Simulation summary

Ga<sub>3</sub>P<sub>2</sub>As (I-4m2), (100) surface plane, 3.9-Å-thick slab by LDA → surface energy σ 0.75 J/m²
MgZrRuIn (P4mm), (110) surface, 11.6 Å film by GGA-PBEsol → surface energy σ 1.51 J/m²
LiH2OCl (Cmcm) by r²SCAN → volume per atom 11.1 Å3/atom [measured: volume 11.10 Å³/atom (diffraction)]
Ti3InO6 (R3) by r²SCAN (remark: doubtful: it includes the strain energy of another functional's geometry) → formation enthalpy -2.75 eV atom⁻¹
alpha-zirconium monosilicide, (010) surface plane, 3.8-Å-thick slab by r²SCAN → E<sub>vac</sub> − E<sub>F</sub> 3.90 eV
SnSiO4 (P2), V substituting for Sn (site 2 of 2), 1 in 6 by GGA-PBE → unit-cell edge length a 5.240 Å, b lattice parameter 5.848 Å, c-axis lattice parameter 9.641 Å, average distance from the dopant site to its 4 nearest neighbors 1.768 Å, ΔV<sub>atom</sub>/V<sub>atom</sub> -0.668 %
CdZnS2 (P3m1), N substituting for S (next to 3 Cd and 1 Zn), 25% N by GGA-PBEsol (remark: doubtful: the moment doesn't fit the electron count, so bands are partly filled on this k-mesh) → total spin magnetic moment of the cell 0.695 μB, maximum local spin moment 0.370 μB
BiVC<sub>2</sub> (P6<sub>3</sub>mc) by PBE+D3(BJ) → unit-cell edge length a 3.348 Å, c-axis lattice parameter 13.62 Å, density 7.131 g cm⁻³, mean nearest-neighbour distance 2.018 Å, mean interlayer distance 6.811 Å